Computed values

DFT-PBEsol gives AlCr$_{2}$SbSe$_{6}$ in R3 an orientationally averaged effective hole mass (harmonic average) of 1.532 m_e and a maximum local spin moment of 2.901 μB. GLLB-SC predicts that ordered Ba$_{0.5}$Ca$_{0.5}$TiO$_{3}$ in P4/mmm (at p = 12 GPa) (remark: doubtful) has an orientationally averaged effective hole mass (harmonic average) of 1.340 m_e. DFT-PBE gives C$_{3}$Si$_{2}$Ti in P3m1 (uniaxially strained by +2% along [0001]) an orientationally averaged effective hole mass (harmonic average) of 0.748 m_e, a strain energy of 5.056 meV atom⁻¹ and a σ$_{uniaxial}$ (tensile > 0) of 7.193 GPa. GLLB-SC predicts that AlAs$_{3}$Ga$_{2}$ in Imm2 has an orientationally averaged effective hole mass (harmonic average) of 0.174 m_e. SCAN predicts that La$_{2}$PbS$_{4}$ in I$\bar{4}$2d has an orientationally averaged effective hole mass (harmonic average) of 0.876 m_e. r2SCAN+D3(BJ) predicts that CdI2-type HfS$_{2}$ has an orientationally averaged effective hole mass (harmonic average) of 0.780 m_e. DFT-PBEsol gives Ba5OSe4 in I4/mmm an orientationally averaged effective hole mass (harmonic average) of 0.465 m_e. rSCAN gives InN$_{6}$Sc$_{5}$ in Cm an orientationally averaged effective hole mass (harmonic average) of 0.456 m_e. DFT-PBEsol predicts that Ba$_{2}$O$_{6}$PbTi in Amm2 (remark: doubtful) has an orientationally averaged effective hole mass (harmonic average) of 1.271 m_e. DFT (r2SCAN) gives K$_{3}$Nb$_{2}$O$_{9}$Ta in Amm2 ((100) biaxial strain, ε = +1.5%) (remark: doubtful) an orientationally averaged effective hole mass (harmonic average) of 1.648 m_e. DFT-PBEsol gives ordered Ge$_{0.5}$Si$_{0.5}$O$_{2}$ in P2$_{1}$/c (+1.5% [001] uniaxial strain, lateral dimensions fixed) an orientationally averaged effective hole mass (harmonic average) of 1.290 m_e, a strain energy of 2.402 meV atom⁻¹ and a σ$_{uniaxial}$ (tensile > 0) of 6.519 GPa. DFT-PBEsol gives ordered Hf$_{0.75}$Zr$_{0.25}$O$_{2}$ in P4/mmm (remark: doubtful) an orientationally averaged effective hole mass (harmonic average) of 0.706 m_e. DFT (LDA) gives KMgSb in P4/nmm ((110) biaxial strain, ε = -1.5%) (remark: doubtful) an orientationally averaged effective hole mass (harmonic average) of 0.505 m_e. GFN1-xTB (tight binding) predicts that ordered Zr$_{0.25}$Ti$_{0.75}$O$_{2}$ in C222 (uniaxially strained by +0.5% along [010]) (remark: doubtful) has an orientationally averaged effective hole mass (harmonic average) of 3.623 m_e. DFT (r2SCAN) predicts that Ba2TiSnO6 in P4/mmm (remark: doubtful) has an orientationally averaged effective hole mass (harmonic average) of 1.457 m_e. DFT-PBEsol predicts that Cs$_{2}$F$_{6}$Si in Fm$\bar{3}$m (same cell size and shape as Tl$_{2}$SiF$_{6}$) (remark: doubtful) has an orientationally averaged effective hole mass (harmonic average) of 6.019 m_e. DFT (r2SCAN) predicts that BrTl in Cmcm has an orientationally averaged effective hole mass (harmonic average) of 0.475 m_e and a temperature of fusion (T$_{fus}$) of 507.0 K. Experimentally, BrTl (Pm-3m) has a melting point of 733 K. Experimentally, BrTl (cubic, Pm-3m) has a hole mass of 0.7 m_e (polaron). rSCAN predicts that CuAu-ordered Al$_{0.5}$In$_{0.5}$As in P$\bar{4}$m2 has an orientationally averaged effective hole mass (harmonic average) of 0.166 m_e. DFT (r2SCAN) predicts that CCd$_{4}$F$_{4}$ in I4/mmm has an orientationally averaged effective hole mass (harmonic average) of 1.751 m_e. DFT-PBE predicts that Ca$_{5}$O$_{6}$Zn in P$\bar{6}$m2 has an orientationally averaged effective hole mass (harmonic average) of 3.759 m_e. GFN1-xTB (tight binding) predicts that N$_{8}$Si$_{5}$Zr in I$\bar{4}$ (remark: doubtful) has an orientationally averaged effective hole mass (harmonic average) of 3.223 m_e. optB88-vdW predicts that W2Mo2S3Se5 in Cm (+2% biaxial strain in the (100) plane) has an orientationally averaged effective hole mass (harmonic average) of 0.756 m_e. DFT-PBEsol predicts that NaBiTiSnO6 in R3 (-2% uniaxial strain along [11-20]) (remark: doubtful) has an orientationally averaged effective hole mass (harmonic average) of 1.566 m_e. DFT-PBE gives ordered In$_{0.5}$GaAl$_{0.5}$O$_{3}$ in Cm (remark: doubtful) an orientationally averaged effective hole mass (harmonic average) of 4.308 m_e. DFT-PBEsol predicts that ordered Ga$_{0.75}$Al$_{0.25}$Sb in Pmm2 (+1.5% [010] uniaxial strain, lateral dimensions fixed) (remark: doubtful: the gap is so narrow that the bands may be inverted) has an orientationally averaged effective hole mass (harmonic average) of 0.050 m_e. DFT-PBE gives CsLaSeTe in Pmm2 (remark: doubtful) an orientationally averaged effective hole mass (harmonic average) of 1.034 m_e. rev-vdW-DF2 gives H2TeO4 in P212121 (-1.5% biaxial strain in the (001) plane) (remark: doubtful) an orientationally averaged effective hole mass (harmonic average) of 5.343 m_e. DFT (LDA) gives CO$_{4}$Si in C222$_{1}$ an orientationally averaged effective hole mass (harmonic average) of 1.968 m_e. DFT-PBE predicts that hexagonal La$_{2}$O$_{3}$ in P$\bar{3}$m1 ((0001) biaxial strain, ε = -3%) has an orientationally averaged effective hole mass (harmonic average) of 1.249 m_e. DFT-PBEsol predicts that Rb$_{4}$Se$_{4}$Zr in P$\bar{4}$3m (+2% (110) biaxial strain, out-of-plane dimension fixed) (remark: doubtful) has an orientationally averaged effective hole mass (harmonic average) of 5.234 m_e. DFT-PBEsol gives Al$_{2}$InN$_{5}$Y$_{2}$ in R3m (same cell size and shape as Sc$_{2}$InAl$_{2}$N$_{5}$) an orientationally averaged effective hole mass (harmonic average) of 0.621 m_e. DFT (LDA) gives ordered CsPbCl$_{1.5}$Br$_{1.5}$ in Pmmm (uniaxially strained by +2.4% along [010]) an orientationally averaged effective hole mass (harmonic average) of 0.158 m_e.